{"formula": "intermetallic PtCu₅", "sg": "C2/m, No. 12", "xc": "r²SCAN", "mean atomic volume [Å³ per atom]": 12.2}
{"formula": "intermetallic Nb₃Al₅", "sg": "Pmmm, No. 47", "case": "+0.75% biaxial strain in the (001) plane", "xc": "GGA-PBEsol", "remark": "doubtful", "ΔE vs. the undeformed cell [meV/atom]": 1.225}
{"formula": "RuCo₃NiSi₁₀ (ruthenium cobalt nickel silicide)", "sg": "Cm, No. 8", "case": "at 8 GPa", "xc": "r²SCAN", "mean atomic volume [Å³ per atom]": 12.5}
{"formula": "Ga₄TeSeS₂", "sg": "P3m1, No. 156", "xc": "optB88-vdW", "mean atomic volume [Å³ per atom]": 25.3}
{"formula": "RuCoPtSi₆ (ruthenium cobalt platinum silicide)", "sg": "P3m1, No. 156", "case": "+2.25% shear strain between [1-100] and [0001]", "xc": "GGA-PBEsol", "DOS near E_F (about ±0.2 eV) [states/eV per atom]": 0.379, "ΔE vs. the undeformed cell [meV/atom]": 2.681, "tangential stress [GPa]": 1.014}
{"formula": "Cs2TeCl6", "sg": "Fm-3m", "xc": "LDA", "mean atomic volume [Å³ per atom]": 28.3, "expt.": "volume = 31.65 Å³/atom (diffraction)"}
{"formula": "ordered Nb₀.₂₅Ta₀.₇₅Si", "sg": "Pmmm, No. 47", "case": "at 20 GPa", "xc": "PET-OMAD-S (machine-learned potential)", "mean atomic volume [Å³ per atom]": 14.0}
{"formula": "NiMn₂SnO₆ (nickel manganese tin oxide)", "sg": "R3, No. 146", "xc": "BLYP", "remark": "not the ground state", "mean atomic volume [Å³ per atom]": 11.3}
{"formula": "ordered NiGe₀.₅Si₀.₅", "sg": "Pmn2₁, No. 31", "case": "+2% uniaxial strain along [010], other dimensions held", "xc": "PW91", "DOS near E_F (about ±0.2 eV) [states/eV per atom]": 0.299}
{"formula": "Cd₃Mg₃SSe₅", "sg": "P3m1, No. 156", "xc": "GGA-PBEsol", "electron effective mass [mₑ]": 0.13}
{"formula": "Ga₃Sb₂As", "sg": "Imm2, No. 44", "xc": "PBE+D3(BJ)", "remark": "doubtful", "G_VRH [GPa]": 33.48, "isotropic Young's modulus in the Voigt–Reuss–Hill (VRH) scheme [GPa]": 83.49, "Poisson's ratio from the Hill-averaged bulk and shear moduli": 0.247, "Vickers hardness predicted by an empirical model [GPa]": 5.056, "aggregate compressional wave velocity V_P [km s⁻¹]": 4.294, "polycrystalline transverse sound velocity [km s⁻¹]": 2.490}
{"formula": "fcc elemental rhodium", "xc": "GGA-PBEsol", "elastic modulus C44 [GPa]": 208.9, "Poisson's ratio from the Hill-averaged bulk and shear moduli": 0.253, "aggregate compressional wave velocity V_P [km s⁻¹]": 6.449, "polycrystalline transverse sound velocity [km s⁻¹]": 3.709, "Debye temperature from elastic constants [K]": 513.4, "expt.": "C44 = 184 GPa (single crystal), Poisson's ratio = 0.26 (fcc, 298 K, annealed), longitudinal speed of sound = 6.19 km/s (fcc, 293 K), transverse speed of sound = 3470 m/s, Debye temperature = 480 K (low-temperature value)"}
{"formula": "Hf₆ZrTaN₈ (hafnium zirconium tantalum nitride)", "sg": "Fmm2, No. 42", "case": "+2% biaxial strain in the (100) plane", "xc": "GGA-PBEsol", "theoretical E_g [eV]": 0.00}
{"formula": "Co₅Pd₃SiGe₃", "sg": "P3m1, No. 156", "xc": "MACE-MPA-0 (machine-learned potential)", "mean atomic volume [Å³ per atom]": 13.1}
{"formula": "ZrS2", "sg": "P21/c", "case": "-1.6% biaxial strain in the (010) plane", "xc": "GGA-PBEsol", "a [Å]": 5.937, "unit-cell parameter b [Å]": 6.415, "unit-cell edge length c [Å]": 6.193, "calculated density [g/cm3]": 4.433, "avg. NN distance r_NN [Å]": 2.532, "shortest bond length from S to its first coordination sphere [Å]": 2.504, "expt.": "unstrained ZrS2 (C6 (CdI2 type), P-3m1): density = 3.87 g/cm³ (298 K)"}
{"formula": "As4S3Te3", "sg": "Immm", "case": "at 2 GPa", "xc": "PBE+D3(BJ)", "DOS near E_F (about ±0.2 eV) [states/eV per atom]": 0.499}
{"formula": "ordered Ge₀.₇₅Si₀.₂₅O₂", "sg": "C2/m, No. 12", "case": "-2.4% uniaxial strain along [100]", "xc": "PET-OMAD-S (machine-learned potential)", "mean atomic volume [Å³ per atom]": 8.9}
{"formula": "MgZnSnSe₄ (magnesium zinc tin selenide)", "sg": "Aem2, No. 39", "xc": "PET-OMAD-S+D3(BJ) (machine-learned potential)", "mean atomic volume [Å³ per atom]": 24.8}
{"formula": "vacancy-ordered double perovskite Cs2WCl6", "sg": "Fm-3m", "xc": "rSCAN", "DOS near E_F (about ±0.2 eV) [states/eV per atom]": 1.339}
{"formula": "NaWO₂ (sodium tungsten oxide)", "sg": "R-3m, No. 166", "xc": "GGA-PBEsol", "calculated density [g/cm3]": 9.650, "avg. NN distance r_NN [Å]": 2.175, "a [Å]": 2.811, "unit-cell edge length c [Å]": 18.02, "mean bond length between the W site and its 6 nearest neighbours [Å]": 2.138}
{"formula": "intermetallic Au₂AgIn", "sg": "Pmm2, No. 25", "case": "+1.2% shear strain between [001] and [100]", "xc": "GGA-PBE", "DOS near E_F (about ±0.2 eV) [states/eV per atom]": 0.262, "average band velocity magnitude at E_F [10⁵ m/s]": 11.52}
{"formula": "intermetallic Cu₃Au₃Sn₂", "sg": "P-6m2, No. 187", "xc": "MACE-MPA-0 (machine-learned potential)", "remark": "without LO-TO splitting", "highest phonon wavenumber at q = 0 (without LO–TO splitting) [cm-1]": 164}
{"formula": "Sc₂HfO₅ (scandium hafnium oxide)", "sg": "Cmc2₁, No. 36", "xc": "WC", "mean atomic volume [Å³ per atom]": 13.3}
{"formula": "HfSiO₄ (hafnium(IV) silicate)", "sg": "F-43m, No. 216", "xc": "GGA-PBE", "E_form [eV/atom]": -3.07, "expt.": "HfSiO4 (I41/amd): formation enthalpy = -2050 kJ/mol (powder, 298 K, drop solution calorimetry)"}
{"formula": "RuAl2", "sg": "I4/mmm", "case": "at 10 GPa", "xc": "GGA-PBEsol", "a [Å]": 3.076, "unit-cell edge length c [Å]": 8.285, "calculated density [g/cm3]": 6.569, "avg. NN distance r_NN [Å]": 2.548, "shortest bond length from Al to its first coordination sphere [Å]": 2.548, "longest Al–neighbour distance in the first coordination sphere [Å]": 3.076, "expt.": "RuAl2 (Fddd) at ambient pressure: density = 6.206 g/cm³ (X-ray)"}
{"formula": "intermetallic WMo₅", "sg": "C2/m, No. 12", "case": "+1% biaxial strain in the (100) plane", "xc": "EAM (force field)", "mean atomic volume [Å³ per atom]": 15.9}
{"formula": "PbSiGe₂", "sg": "P-4m2, No. 115", "case": "on the lattice of SnSiGe2", "xc": "GGA-PBEsol", "remark": "without LO-TO splitting", "highest phonon wavenumber at q = 0 (without LO–TO splitting) [cm-1]": 370}
{"formula": "intermetallic MgCo₃Ni₃Sn₆", "sg": "Cmm2, No. 35", "case": "+0.8% biaxial strain in the (001) plane", "xc": "GGA-PBEsol", "a [Å]": 5.339, "unit-cell parameter b [Å]": 9.233, "unit-cell edge length c [Å]": 8.411, "calculated density [g/cm3]": 8.726, "avg. NN distance r_NN [Å]": 2.634, "shortest bond length from Ni to its first coordination sphere [Å]": 2.593}
{"formula": "rock-salt sodium fluoride", "sg": "Fm-3m, No. 225", "case": "+1.5% biaxial strain in the (111) plane", "xc": "HSEsol", "theoretical smallest direct gap [eV]": 8.237, "expt.": "unstrained NaF (NaCl structure, Fm-3m): band gap = 11.6 eV"}
{"formula": "NbMoSe₂Te₂", "case": "2D slab", "xc": "GGA-PBE", "DOS near E_F (about ±0.2 eV) [states/eV per atom]": 0.495}
{"formula": "BiSbSe2Te", "sg": "R3m", "case": "-0.75% biaxial strain in the (0001) plane", "xc": "revPBE+D3", "mean atomic volume [Å³ per atom]": 29.4}
{"formula": "TiSiC₂", "sg": "R3m, No. 160", "case": "+0.8% uniaxial strain along [0001]", "xc": "GGA-PBEsol", "average lateral strain [%]": -0.172}